formula	space group	case	functional	remark	result	experimental value
Hg1 Pb6 Te8 Zn1	P2/m	-	GFN1-xTB (tight binding)	-	lowest zone-center optical phonon frequency (negative if imaginary) 33.87 cm-1	-
Hf1 Mo2 Ta1 W2	Imm2	-	GGA-PBEsol	-	mean atomic volume 17.3 Å3/atom	-
Al3 B1 N6 Y2	P3m1	-	HSE	-	calculated minimum direct energy gap 2.970 eV	-
D022 TiAl3	I4/mmm	-	PET-MAD-S 1.6 (machine-learned potential)	without LO-TO splitting	top zone-centre optical mode 345 cm-1	-
ordered Ge0.5Si0.5O2	F-43m	-	GGA-PBEsol	doubtful	mean atomic volume 18.9 Å3/atom	-
Br2 V1	P-3m1	-	LDA (VWN)	not the ground state	magnetic moment per atom 1.00 μB per atom	-
rocksalt NbC	-	-	PET-OMAD-S (machine-learned potential)	-	bulk modulus B 265 GPa	bulk modulus = 311 GPa (NaCl type)
Er1 Fe6 Ge6	P6/mmm	-	GGA-PBE	-	mean atomic volume 14.0 Å3/atom	-
N4 Ta1 W3	Amm2	+2% isotropic strain within the (001) plane	PET-OMAD-S (machine-learned potential)	-	mean atomic volume 10.5 Å3/atom	-
double perovskite Cs2AgInBr6	-	external pressure of 1.5 GPa	PET-MAD-S 1.6 (machine-learned potential)	-	mean atomic volume 32.1 Å3/atom	-
In3 P2 Sb1	I-4m2	-	SevenNet-l3i5 (machine-learned potential)	without LO-TO splitting	top zone-centre optical mode 318 cm-1	In3 P2 Sb1 (alloy, F-43m): highest zone-centre phonon = 295 cm⁻¹ (film, room-temperature Raman scattering)
Al1 N5 Y4	R-3m	-	GGA-PBEsol	doubtful: the gap is so narrow that the bands may be inverted	effective mass of electrons 0.20 m_0	-
zinc-blende GaN	F-43m	-	r²SCAN	-	ν_VRH 0.260; empirically estimated Vickers hardness 17.15 GPa; longitudinal sound speed in the polycrystalline material 7.588 km/s; transverse sound velocity vt of the polycrystalline aggregate 4.319 km/s; Debye temperature (elastic) 634.8 K	Knoop hardness = 1830 kgf/mm² (zincblende); GaN (P63mc): Poisson's ratio = 0.255 (isotropic average of measured elastic constants), transverse speed of sound = 4.444 km/s (single crystal, average of measured single-crystal elastic constants); GaN (wurtzite, P63mc): longitudinal speed of sound = 8 km/s, Debye temperature = 600 K
Al1 Au1 I1 N1	R3m	-	LDA	doubtful: it relaxed to a cell whose proportions differ from the given one's by over 8%	near-Fermi-level density of states (DOS, window half-width ≈ 0.2 eV) 0.411 states/eV per atom; average Fermi velocity 5.519 10⁵ m/s	-
Ag1 Al5 S8	F-43m	-	PET-OMat-S+D3(BJ) (machine-learned potential)	-	ΔHf -1.08 eV/atom	-
W3MoO12	P4	-3% biaxial strain in the (001) plane, other dimensions held	PET-OMAD-S (machine-learned potential)	-	strain energy 14.55 meV per atom; half-trace of the in-plane stress tensor (compression negative) -6.632 GPa	-
Pb2AlNbO6	P4/mmm	+0.5% biaxial strain in the (001) plane	PET-OMAD-S+D3(BJ) (machine-learned potential)	-	strain energy 0.669 meV per atom; half-trace of the in-plane stress tensor (compression negative) 1.771 GPa	-
ordered W0.5Mo0.5Te2	-	freestanding sheet, ε = +2% along the shortest lattice translation, zero transverse strain	r²SCAN	-	electron affinity 4.79 eV	-
4H-SiC	P6_3mc	-	GGA-PBE	-	calculated electronic band gap 2.22 eV	band gap = 3.2 eV (4H, 300 K)
Al2 Co1 La1	Cmmm	-	PET-OMat-S (machine-learned potential)	-	bulk modulus B 64 GPa	-
Mo3 Nb1	Cmmm	+1% [010] uniaxial strain	PET-OMat-S (machine-learned potential)	-	mean atomic volume 16.4 Å3/atom	-
Co1 Ni3 Si4	R3	-	MACE-MPA-0 (machine-learned potential)	-	ΔHf -0.50 eV/atom	-
Al1 B4 In1 Mn4	Cmmm	-	GGA-PBEsol	-	near-Fermi-level density of states (DOS, window half-width ≈ 0.2 eV) 0.692 states/eV per atom; spin polarisation in the vicinity of the Fermi level 13.42 %; largest on-site spin moment 0.276 Bohr magnetons	-
Ag1 Al4 Ni2 Rh1	P4/mmm	-	LDA	-	ΔHf -0.59 eV/atom	-
Al6 Cu1 Pt2	I4/mmm	+0.75% isotropic strain within the (001) plane	EAM (force field)	without LO-TO splitting	top zone-centre optical mode 287 cm-1	-
Lu1 Nb1 O8 Si2	I-4m2	-	LDA	doubtful: it includes the strain energy of another functional's geometry	ΔHf -3.23 eV/atom	-
K1 Ni1 P1 S4	P4_2/mnm	+3% isotropic strain within the (001) plane	GGA-PBE	-	effective mass of electrons 1.36 m_0	-
Zr2CSn MAX phase	-	+0.75% isotropic strain within the (0001) plane	r²SCAN	-	near-Fermi-level density of states (DOS, window half-width ≈ 0.2 eV) 0.367 states/eV per atom; strain energy 1.517 meV per atom; half-trace of the in-plane stress tensor (compression negative) 1.922 GPa	-
Al1 As1 B1 Sb1	R3m	-	rSCAN	doubtful: it includes the strain energy of another functional's geometry	ΔHf -0.07 eV/atom	-
perovskite RbMnF3	Pm-3m	-1.5% biaxial strain in the (001) plane	BLYP+U	-	magnetic moment per atom 0.00 μB per atom	-
lanarkite-type Pb2MoO5	-	-	GGA-PBE	doubtful	effective mass of electrons 1.14 m_0	-
Co1 O2 Zn1	P-6m2	-	LDA	-	mean atomic volume 10.7 Å3/atom	-